Calculated properties

When Nb5Mo (P4/mmm) is calculated with vdW-DF2 (remark: without LO-TO splitting), the highest zone-center phonon frequency is 216 cm-1.
We ran DFT (PBEsol) on HfNbO4 (I-4m2) (remark: without LO-TO splitting) and found that its highest zone-center phonon frequency is 606 cm-1.
We ran Stillinger-Weber (force field) on Cd5Zn3Se4Te4 (R3m) (remark: without LO-TO splitting) and found that its highest zone-center phonon frequency is 300 cm-1.
When lanthanum hafnate (C2/m) is calculated with DFT (PBEsol) (remark: without LO-TO splitting), the highest zone-center phonon frequency is 789 cm-1. In experiments on La2Hf2O7 (pyrochlore, Fd-3m), the highest zone-centre phonon is 755 cm⁻¹ (powder, highest Raman-active mode, F2g, Raman spectroscopy).
When moganite (silica) (C2/c) (-1.5% isotropic strain within the (100) plane) is calculated with DFT (PBEsol) (remark: without LO-TO splitting), the highest zone-center phonon frequency is 1166 cm-1. Experiment gives unstrained SiO2 (rutile (stishovite), P42/mnm) a highest zone-centre phonon of 967 cm⁻¹ (Raman scattering).
When InBiO4 (Cmmm) (+1.5% isotropic strain within the (001) plane) is calculated with DFT (PBEsol) (remark: without LO-TO splitting), the highest zone-center phonon frequency is 632 cm-1.
We ran PET-OMAD-S (machine-learned potential) on CrB-type niobium monoboride (+4.5% shear deformation between [001] and [010]) (remark: without LO-TO splitting) and found that its highest zone-center phonon frequency is 627 cm-1.
We ran rVV10 on MoP (P-6m2) (+2.4% uniaxial strain along [1-100], other dimensions held) (remark: without LO-TO splitting) and found that its highest zone-center phonon frequency is 378 cm-1. In experiments on unstrained MoP (P-6m2), the highest zone-centre phonon is 409 cm⁻¹ (single crystal, Raman at room temperature).